## orthorhombic ZrTiGe₂O₈ [Immm], P = 2.5 GPa
DFT-LDA results
average volume per atom: 10.1 A^3/atom

## monoclinic Ca₄Sn₂TeSe₅ [C2/m]
HSE results
computed minimum direct band gap: 1.719 eV

## rhombohedral ordered K₀.₈Li₀.₂I [R-3m]
GGA-PBEsol results
static k value: 13.8

## α′-Ga₂S₃ [Cc], P = 8 GPa
PET-MAD-S 1.6 (machine-learned potential) results
average volume per atom: 19.0 A^3/atom
experiment: Ga2S3 (Cc) at ambient pressure: volume 21.34 Å³/atom (294 K, diffraction)

## rhombohedral LuAl₃O₆ [R3]
WC results
remark: doubtful: it includes the strain energy of another functional's geometry
heat of formation: -3.14 eV atom⁻¹

## Hf3SSe4Te [P3m1]
rVV10 results
elastic stiffness coefficient c33: 42.82 GPa
elastic stiffness coefficient c44: 10.81 GPa
Hill-averaged Poisson ratio: 0.239

## Cs3RbS2 [P-4m2]
GGA-PBEsol results
static k value: 7.1

## orthorhombic ordered InP₀.₂As₀.₈ [Imm2]
r²SCAN results
computed minimum direct band gap: 0.244 eV

## trigonal CaGa₂Si₂ [P-3m1]
r²SCAN results
DOS near E_F (about ±0.2 eV): 0.149 states/eV per atom
orientationally averaged unscreened plasma frequency: 2.788 eV
ab-plane unscreened plasma frequency: 2.958 eV
direction-averaged ρλ: 40.99 10⁻¹⁶ Ω m²
basal-plane resistivity scaling figure of merit (ρ_0λ): 37.01 10⁻¹⁶ Ω m²

## monoclinic Mg₄Zn₂S₄TeSe [Cm]
DFT-LDA results
m_e*: 0.18 m0

## rhombohedral MgHg₃SeTe₃ [R3m], under biaxial strain of +0.8% in the (0001) plane
SOGGA results
lowest optical phonon frequency at Γ (imaginary shown as negative): 15.51 cm⁻¹

## hexagonal GaBNAs [P-6m2], P = 1.5 GPa
HSE06+D3 results
average volume per atom: 15.6 A^3/atom

## BeS [P42/mnm]
GGA-PBEsol results
highest Γ-point phonon frequency of the simulation cell: 629.9 cm⁻¹

## rhombohedral SrPbF₆ [R-3], shear strain of +4.5% between the [1-100] and [11-20] directions
GGA-PBEsol results
remark: without LO-TO splitting
top zone-centre optical mode: 540 cm⁻¹

## Ca2InGaN2 [P4mm], at 3 GPa
PET-OMat-S (machine-learned potential) results
lowest optical phonon frequency at Γ (imaginary shown as negative): 110.3 cm⁻¹

## tetragonal NaBrF₄ [I-4]
GGA-PBEsol results
heat of formation: -1.63 eV atom⁻¹

## tetragonal TaVSi₂As₂ [P4mm]
PET-OMat-S (machine-learned potential) results
heat of formation: -0.46 eV atom⁻¹

## rhombohedral BaPdAu₂ [R-3m]
GGA-PBEsol results
remark: doubtful
phonon-limited in-plane resistivity ρ_ab at 300 K: 12.47 μΩ-cm
ρ_ph(300 K) along c: 75.43 μΩ-cm
electron-phonon coupling constant λ: 0.384
mean free path of electrons at 300 K: 8.461 nm

## monoclinic Zr₂HgI₂Br₂ [C2/m]
r²SCAN results
heat of formation: -1.18 eV atom⁻¹

## tetragonal AuLi₄ [I4/mmm]
HSE results
DOS near E_F (about ±0.2 eV): 0.299 states/eV per atom

## tetragonal Rb₂MgCdAs₂ [P-4m2]
PET-OMAD-S (machine-learned potential) results
elastic stiffness coefficient c44: 11.67 GPa
Hill-averaged Poisson ratio: 0.234
longitudinal wave velocity of the polycrystalline aggregate: 3.202 km/s
isotropic aggregate V_S: 1.887 km/s
Debye characteristic temperature from elastic data: 204.5 K

## hexagonal Ti₂Se [P6₃/mmc]
LAK results
DOS near E_F (about ±0.2 eV): 0.665 states/eV per atom

## Ga4AsPSb2 [I-4], +1% uniaxial strain along [100]
r²SCAN results
average volume per atom: 25.0 A^3/atom

## cubic RhBiSe [P2₁3]
GW (G0W0 from r2SCAN) results
computed minimum direct band gap: 1.175 eV

## Na2GeBr2Cl2 [Cmmm]
HSE results
m_e*: 0.54 m0

## tetragonal ZrNb₂W [P4/mmm]
GGA-PBEsol results
lowest optical phonon frequency at Γ (imaginary shown as negative): 103.7 cm⁻¹
phonon-limited in-plane resistivity ρ_ab at 300 K: 23.78 μΩ-cm
ρ_ph(300 K) along c: 37.08 μΩ-cm
electron-phonon coupling constant λ: 1.121
mean free path of electrons at 300 K: 2.676 nm

## orthorhombic PbCdTe₂ [Pmc2₁]
GGA-PBEsol results
remark: without LO-TO splitting
top zone-centre optical mode: 152 cm⁻¹

## cubic ZnIr₂Se₄ [Fd-3m]
GGA-PBEsol results
elastic stiffness coefficient c44: 42.96 GPa
Hill-averaged Poisson ratio: 0.321
longitudinal wave velocity of the polycrystalline aggregate: 4.131 km/s
isotropic aggregate V_S: 2.120 km/s
Debye characteristic temperature from elastic data: 258.9 K

## rhombohedral CdZn₄S₃Se₂ [R3m]
PET-OMAD-S (machine-learned potential) results
G_Hill: 26.95 GPa
polycrystalline Young's modulus (Hill): 71.16 GPa
elastic stiffness coefficient c11: 102.2 GPa
elastic stiffness coefficient c12: 50.31 GPa
elastic stiffness coefficient c13: 40.63 GPa
elastic stiffness coefficient c33: 128.2 GPa

## orthorhombic ZrSi₂ [Cmcm], P = 3 GPa
r²SCAN results
lowest optical phonon frequency at Γ (imaginary shown as negative): 162.6 cm⁻¹

## tetragonal CuNiSb [P4/nmm]
HSEsol results
DOS near E_F (about ±0.2 eV): 0.400 states/eV per atom

## tetragonal BiCuSeO [P4/nmm], P = 3 GPa
r²SCAN results
remark: without LO-TO splitting
top zone-centre optical mode: 434 cm⁻¹